Computed values

When orthorhombic Al₅La₂Pt₃ (space group No. 72) is calculated with DFT-r2SCAN, the spectral reflectance R(λ) at 450 nm is 48 %, the spectral reflectance R(λ) at 550 nm is 46 %, the spectral reflectance R(λ) at 633 nm is 47 % and the spectral reflectance R(λ) at 650 nm is 48 %.
When tetragonal AuCeSb₂ (space group No. 129) is calculated with r2SCAN+rVV10, the net magnetic moment μ is 0.0 μB per atom. When it is measured, the saturation moment per atom is 0.4125 μB (single crystal, in a saturating field, along c, 1.5 K, vibrating sample magnetometry up to 30 T).
When rhombohedral Mg₂Ni₃P (space group No. 166) is calculated with DFT-r2SCAN, the bulk modulus K is 144 GPa.
When brannerite-type MnV2O6 (space group C2/m) is calculated with DFT-HSE06, the highest Mn on-site moment magnitude within atom-centered spheres is 4.13 μ_B and the highest V on-site moment magnitude within atom-centered spheres is 0.12 μ_B.
When tetragonal AgAuPdSc (space group No. 119) is calculated with DFT-r2SCAN, the N(EF) is 0.39 per eV per atom.
We ran DFT-r2SCAN on orthorhombic GeLaSi (space group No. 71) and found that its real relative permittivity (n² − k²) at 633 nm is -4.2 and its Im(ε) at 633 nm is 18.
When tetragonal Al₅TaTi₄ (space group No. 123) is calculated with DFT-r2SCAN, the zz component of the Ta electric-field-gradient tensor in its principal axis system is 15.7 ×10²¹ V/m², the EFG asymmetry parameter η at the Ta site is 0.00, the magnitude of e²qQ/h at the Ta site is 1207 MHz and the highest NQR transition frequency for Ta is 259 MHz.
We ran DFT-r2SCAN on monoclinic NbTa₃Ti₂ (space group No. 11) and found that its unscreened plasma frequency is 3.75 eV, its rms electron group velocity at EF is 2.65 ×10⁵ m/s, its ρ0λ product is 10.1 ×10⁻¹⁶ Ω m², its smallest principal plasma frequency is 2.80 eV, its largest principal plasma frequency is 4.97 eV and its resistivity–mean free path product along the best axis is 5.95 ×10⁻¹⁶ Ω m².